Computed values

We ran LDA on Ga$_2$NI (space group P3m1) (remark: doubtful: it includes the strain energy of another functional's geometry) and found that its formation energy is -0.11 eV per atom.
We ran PBE on orthorhombic lanthanum vanadite (biaxially strained by -1% in the (001) plane) and found that its magnetic moment is 0.40 μB per atom.
When rock-salt cesium iodide (biaxially strained by +3% in the (001) plane) is calculated with HSE06@PBE, the calculated smallest direct gap is 4.780 eV. Measurements on CsI (B2 (CsCl type), Pm-3m) find a band gap of 6.4 eV (at zero pressure).
When KSn$_2$Cl$_5$ (space group I4/mcm) (at a pressure of 1 GPa) is calculated with HSE06, the calculated band gap is 3.81 eV.
We ran PBE on GeSi$_2$N$_4$ (space group R3m) (-2.4% strain applied along the [1$\bar{1}$00] axis) and found that its uniaxial stress, positive in tension is -12.94 GPa.
We ran PET-OMAD-S (machine-learned potential) on ordered Cd$_{1.5}$Zn$_{1.5}$CTe (space group Cmm2) (biaxially strained by +2.4% in the (001) plane) and found that its volume is 20.0 Å³ per atom.
When ZrNbCN (space group P4/mmm) is calculated with PBE, the formation energy is -1.13 eV per atom.
When NbMo$_2$N$_3$ (space group P$\bar{3}$m1) is calculated with BLYP (remark: doubtful: it includes the strain energy of another functional's geometry), the formation energy is -0.47 eV per atom.
We ran HSE06@PBE on a sheet of Hf2TeSeS2 (+1.5% biaxial strain in its plane) and found that its calculated band gap is 1.62 eV.
We ran PET-OMAD-S (machine-learned potential) on InPS$_4$ (space group I$\bar{4}$) and found that its formation energy is -0.39 eV per atom.
We ran MACE-MPA-0 (machine-learned potential) on LaYAl$_2$O$_6$ (space group R32) (biaxially strained by +1.2% in the (0001) plane) and found that its volume is 11.0 Å³ per atom.
We ran r²SCAN on an isolated sheet of ordered W$_{0.5}$Mo$_{0.5}$S$_2$ (biaxial strain ε$_∥$ = +4%) and found that its lowest optical phonon at the zone centre (negative if imaginary) is 135.4 cm⁻¹.
We ran PBE on InGa3P4 (space group Pm) and found that its mean distance from the P site to its 4 nearest neighbours is 2.435 Å.
We ran r²SCAN on Sr3BVO7 (space group P63mc) and found that its largest spin moment on one atom is 0.000 μB.
We ran r²SCAN on iron (space group I$\bar{4}$3m) and found that its calculated band gap is 0.00 eV. Measurements on Fe (Im-3m) find a band gap of 0 eV (a metal, no gap).
We ran vdW-DF-cx on ordered Hf$_{0.25}$Zr$_{0.75}$O$_2$ (space group Pmm2) (biaxially strained by +2% in the (001) plane) (remark: doubtful) and found that its hole mass (harmonic mean over directions) is 1.392 m_e.
We ran r²SCAN+D3(BJ)-ATM on an isolated sheet of sodium hexachloroniobate (biaxial strain ε$_∥$ = -3%) and found that its energy relative to the unstrained cell is 3.500 meV/atom and its mean in-plane stress, positive in tension is -0.747 N/m.
When ordered Mg$_{0.5}$Zn$_{0.5}$O (space group P3m1) (biaxially strained by +3% in the (0001) plane) is calculated with SevenNet-l3i5 (machine-learned potential), the volume is 12.6 Å³ per atom.
When ScGe$_2$SbTe$_5$ (space group P3m1) is calculated with GLLB-SC, the calculated smallest direct gap is 0.713 eV.
When Y$_3$NbO$_7$ (space group Cmmm) is calculated with r²SCAN, the lattice constant a is 7.360 Å, the lattice constant b is 10.54 Å, the lattice constant c is 3.810 Å, the density is 5.301 g/cm³ and the mean distance to the nearest neighbour is 2.091 Å.
When LuInGa2O6 (space group Cm) is calculated with HSE06, the calculated band gap is 3.49 eV.
When ordered CuS$_{0.5}$Se$_{0.5}$ (space group P3m1) is calculated with PET-OMat-S (machine-learned potential), the formation energy is -0.17 eV per atom.
We ran PBE on triclinic CaGe$_2$O$_5$ (-1.5% strain applied along the [010] axis) and found that its lattice constant a is 5.599 Å, its lattice constant b is 5.511 Å, its lattice constant c is 6.984 Å, its density is 4.650 g/cm³, its mean distance to the nearest neighbour is 1.861 Å and its shortest distance from O to its first shell of neighbours is 1.774 Å. In experiments on CaGe2O5 (P-1), c = 6.862 Å (powder X-ray diffraction, on the paper's own axes). In experiments on unstrained CaGe2O5 (phase not stated), the density is 4.86 g/cm³.
We ran PBE0@PBE on GaB3N2As2 (space group Pmm2) (at 6 GPa) and found that its calculated band gap is 1.59 eV.
When GeSi4C4Sn (space group Imm2) (-1% biaxial strain in the (001) plane) is calculated with GFN1-xTB (tight binding), the density of states within about 0.2 eV of the Fermi level is 0.179 states/eV per atom, the energy relative to the unstrained cell is 2.157 meV/atom and the mean in-plane stress, positive in tension is -2.617 GPa.
When Zr3WMo2N6 (space group P3m1) (at 15 GPa) is calculated with PBE, the density of states within about 0.4 eV of the Fermi level is 0.423 states/eV per atom.
When ordered AlP$_{0.6}$As$_{0.4}$ (space group R3m) (biaxially strained by +4.5% in the (0001) plane) is calculated with PBE+D3(BJ), the hole mass (harmonic mean over directions) is 0.287 m_e.
When LiFePO4 (space group Pnma) (-1% biaxial strain in the (001) plane) is calculated with PET-OMat-S (machine-learned potential), the energy relative to the unstrained cell is 1.293 meV/atom and the mean in-plane stress, positive in tension is -1.960 GPa.
We ran PBE on TaMo$_3$C$_4$ (space group Pm$\bar{3}$m) (remark: doubtful) and found that its density of states within about 0.2 eV of the Fermi level is 0.573 states/eV per atom and its elastic constant C11 is 673.4 GPa.
We ran LDA on AuAg$_2$CuIn (space group R3m) (remark: doubtful) and found that its density of states within about 0.2 eV of the Fermi level is 0.266 states/eV per atom.
When Ge$_2$SiC (space group P3m1) is calculated with rev-vdW-DF2, the lattice constant a is 3.026 Å, the lattice constant c is 8.338 Å, the density is 4.655 g/cm³, the mean distance to the nearest neighbour is 2.064 Å, the shortest distance from C to its first shell of neighbours is 1.852 Å and the longest distance from C to its first shell of neighbours is 2.035 Å.
We ran PBEsol on Mo$_2$Co$_2$Ni (space group I4/mmm) (biaxially strained by +0.75% in the (110) plane) and found that its density of states within about 0.2 eV of the Fermi level is 1.119 states/eV per atom, its spin polarisation near the Fermi level is -54.51 %, its largest spin moment on one atom is 1.104 μB, its energy relative to the unstrained cell is 0.750 meV/atom and its mean in-plane stress, positive in tension is 1.260 GPa.